Computed values

Sc4C3N (Pm-3m) by LDA => theoretical band gap 0.00 eV
InB2Sb3 (P3m1) by r2SCAN => volume 23.7 Å³ per atom
BiI (Fm-3m) by PBE+D3(BJ) => volume 36.6 Å³ per atom [observed: BiI (C2/m): volume = 39.31 Å³/atom (diffraction)]
W-Mo compound W₃Mo (No. 10), -0.75% uniaxial strain along [100] by PBEsol => density of states within about 0.2 eV of the Fermi level 0.495 states/eV per atom, uniaxial stress, positive in tension -2.841 GPa
ZnSiN₂ (No. 156), +0.5% uniaxial strain along [0001] by PBEsol => mean transverse strain -0.099 %
L12 Pd₃Au (No. 221) by LDA => density of states within about 0.2 eV of the Fermi level 1.194 states/eV per atom, mean Fermi velocity 3.070 10⁵ m/s
K2PdC2 (P-3m1) by LDA => lowest optical phonon at the zone centre (negative if imaginary) 55.52 cm⁻¹
BiSb₃S₆ (No. 8) by MACE-MPA-0+D3(BJ) (machine-learned potential) => shear modulus (Hill average) 14.79 GPa, Young's modulus (Hill average) 38.34 GPa
magnesium zinc oxide (MgZn₄O₅) (No. 119) by PBEsol => energy of formation -1.73 eV per atom
hafnium zirconium carbide (Hf₂Zr₃C₅) (No. 166), -1.5% uniaxial strain along [1-100] by PET-OMAD-S (machine-learned potential) => energy relative to the unstrained cell 2.973 meV/atom, uniaxial stress, positive in tension -5.112 GPa
rubidium cadmium hafnium selenide (Rb₂CdHfSe₄) (No. 187) by PET-OMat-S (machine-learned potential) => lowest optical phonon at the zone centre (negative if imaginary) 21.80 cm⁻¹
Sn₃GeSi₂N₈ (No. 6), +1.6% biaxial strain in the (010) plane by GLLB-SC => theoretical smallest direct gap 2.177 eV
InNbC2 (P3m1), P3m1 order with 25% unlike pairs by PBEsol => energy of formation 0.60 eV per atom
IrCoSi2 (Pmn21) by LDA => volume 12.5 Å³ per atom
indium gallium phosphide (InGa₂P₃) (No. 44) by PBEsol (remark: doubtful) => static permittivity 13.4
rhombohedral GeSe by PBEsol => bulk modulus 51 GPa [observed: GeSe (Pnma): bulk modulus = 37.9 GPa]
Hf2ZrTiO8 (I-42m) by MACE-MPA-0 (machine-learned potential) => volume 11.2 Å³ per atom
hexagonal BN, +5.4% shear strain between [1-100] and [11-20] by MS2 => mean electron mass 0.55 electron masses
scandium indium nitride (ScInN₂) (No. 156), +1.2% biaxial strain in the (0001) plane by HSE06 => theoretical band gap 2.31 eV
TiSiC₂ (No. 156) by revPBE => theoretical band gap 1.08 eV
Mo₃AlC₂ MAX phase, -2.4% biaxial strain in the (0001) plane by r2SCAN => lattice constant a 2.976 Å, lattice constant c 18.92 Å, density 7.758 g/cm³, mean distance to the nearest neighbour 2.219 Å, shortest distance from Mo to its first shell of neighbours 2.083 Å, longest distance from Mo to its first shell of neighbours 2.174 Å
yttrium aluminum indium nitride (YAl₂InN₄) (No. 25) by PBE => theoretical band gap 1.07 eV
cubic BiO₂ by LDA => density of states at the Fermi level 0.703 states/eV per atom, mean Fermi velocity 2.819 10⁵ m/s
InGa3Al4N8 (Cm), +1.5% uniaxial strain along [001] by r2SCAN => mean electron mass 0.24 electron masses
ZrSi₅C₆ (No. 156) by PET-OMAD-S (machine-learned potential) => volume 11.3 Å³ per atom
rock-salt ZrN by PBE (remark: doubtful) => elastic constant C11 529.0 GPa, Poisson's ratio (Hill average) 0.254, longitudinal speed of sound in a polycrystal 7.878 km/s [observed: C11 = 471 GPa (rock salt), Poisson's ratio = 0.26]
manganese zinc tantalum oxide (MnZn₂Ta₂O₈) (No. 15) by PBE+U => theoretical gap between filled and empty bands at the mesh's k-points, which can be wider than the band gap (0 if under 0.1 eV) 3.05 eV
NiAs-type PtBi (No. 194) by PBE (remark: doubtful: it includes the strain energy of another functional's geometry) => energy of formation -0.26 eV per atom
Co2NiCu (Imm2) by vdW-DF-cx => theoretical band gap 0.00 eV
SnGeTe₂, free-standing 2D crystal, +1% biaxial strain in its plane by HSE06 (remark: doubtful) => ionization potential 4.20 eV
sodium copper oxide (NaCuO) (No. 139) by PBE => hole mass (harmonic mean over directions) 3.613 m_e
BaIn2P2 (P63/mmc) by GW (G0W0@PBE) => theoretical band gap 0.60 eV